compound & symmetry & case & observed & functional & volume [A^3/atom] \\
\hline
Co1 Lu4 Sn8 & Pmm2 & +0.5% (001) biaxial strain & - & r²SCAN & 24.0 \\
diamond cubic tin & - & - & volume = 34.19 Å³/atom (diffraction) & PET-MAD-S 1.6 (machine-learned potential) & 35.6 \\
C5 N1 Nb8 & Cmmm & -1.5% (010) biaxial strain & - & PET-OMat-S (machine-learned potential) & 12.4 \\
N6 Ta1 W5 & P$\bar{6}$m2 & - & - & PET-OMat-S (machine-learned potential) & 10.5 \\
Br5 Cs1 Pb1 Sn1 & Fmmm & - & - & DFT-LDA & 31.0 \\
alpha-quartz silica & - & +3.6% (0001) biaxial strain & unstrained SiO2 (P3221): volume = 12.56 Å³/atom (298 K, diffraction) & r²SCAN+D4 & 13.2 \\
Sc2TaNbO8 & P2 & -0.75% uniaxial strain along [001] & - & GGA-PBEsol & 11.5 \\
rhombohedral LaAlO3 & R-3c & - & volume = 11.05 Å³/atom (diffraction) & DFT-LDA & 10.6 \\
Al3 Co1 Ru2 & P$\bar{3}$m1 & - & - & SevenNet-l3i5 (machine-learned potential) & 12.9 \\
Au1 Bi2 Ni1 Sn6 & C2 & - & - & MACE-MPA-0 (machine-learned potential) & 25.9 \\
B20 CoSi & P213 & at 6 GPa & - & GGA-PBE & 10.6 \\
ordered AlP$_{0.25}$As$_{0.75}$ & P$\bar{4}$3m & under uniaxial strain of -2% in the [001] direction & - & GGA-PBEsol & 22.1 \\